Simulation summary

| Compound | Symmetry | System | Method | Remark | Result | experiment |
|---|---|---|---|---|---|---|
| MgPbZnSnTe4 | P2/m | on the lattice of MgPbCdSnTe4 | DFT-r2SCAN | without LO-TO splitting | highest Γ-point phonon frequency 173 cm⁻¹ | - |
| Cs2RbRhF6 | R-3 | +0.75% shear strain between [11-20] and [0001] | DFT-HSE06 | - | calculated band-gap energy 4.7 eV | - |
| ordered Sr2OI1.5Br0.5 | Cm | - | DFT-PBEsol | doubtful | direction-averaged hole mass mh (harmonic mean) 1.091 m0 | - |
| CoRuAu2 | I-4m2 | - | DFT (LDA) | - | density of electronic states g(E) within roughly 0.2 eV on either side of the Fermi level 1.190 states/eV per atom; mean magnitude of the group velocity on the Fermi surface 2.324 10⁵ m/s; spin polarisation near the Fermi level -14.86 %; highest spin moment of any atom 1.653 Bohr magnetons | - |
| PtNi3 | R-3m | +4.5% shear strain between [1-100] and [0001] | DFT-PBEsol | - | magnetic moment per atom 0.6 μB/atom | unstrained Ni0.75Pt0.25 (alloy): saturation moment per atom = 0.44 μB |
| ScTiMn4 | F-43m | - | DFT-PBEsol | - | magnetic moment per atom 0.2 μB/atom | - |
| FeB2O4 | C2/c | - | DFT-HSE06 | not the ground state | highest spin moment of any atom 3.609 Bohr magnetons | - |
| PtRhCuAl3 | Pmm2 | - | DFT-PBEsol | - | density of electronic states g(E) within roughly 0.2 eV on either side of the Fermi level 0.450 states/eV per atom; GH 22.98 GPa; E_VRH 65.34 GPa; direction-averaged Drude plasma frequency 5.077 eV; mean ρ0 × λ over crystal directions 11.74 10⁻¹⁶ Ω m²; Poisson's ratio (Voigt–Reuss–Hill average) 0.421 | - |
| Li2Ga | Cmcm | -1% uniaxial strain along [010] | DFT-PBEsol | - | V/N 15 Å3/atom | unstrained Li2Ga (Cmcm): volume = 15.83 Å³/atom (diffraction) |
| BeAu2I3Br | Cm | - | SevenNet-l3i5 (machine-learned potential) | - | lowest optical phonon frequency at Γ (imaginary shown as negative) 23.01 cm⁻¹ | - |
| AgCuSi | P-6m2 | - | DFT-r2SCAN | - | theoretical density 7.534 g/cm^3; mean nearest-neighbour distance 2.552 Å; a 4.189 Å; unit-cell edge length c 2.894 Å; average Si-site bond length (3 nearest neighbors) 2.418 Å | - |
| BaCa2Pb3S6 | C2/m | - | WC | - | calculated band-gap energy 1.5 eV | - |
| Li2SiS3 | Cc | - | DFT-HSE06 | - | elastic Debye temperature θD 380.9 K | - |
| WC-type HfS | P-6m2 | +2.4% biaxial strain in the (11-20) plane | PET-MAD-S 1.6 (machine-learned potential) | - | strain energy Es 18.31 meV per atom; mean biaxial stress (tension positive) 6.949 GPa | - |
| Y3AuZn2 | P-3m1 | - | MACE-MPA-0 (machine-learned potential) | - | V/N 23 Å3/atom | - |
| ZrMoS2Te2 | P-6m2 | - | DFT-r2SCAN | - | density of electronic states g(E) within roughly 0.2 eV on either side of the Fermi level 0.531 states/eV per atom; highest spin moment of any atom 0.000 Bohr magnetons | - |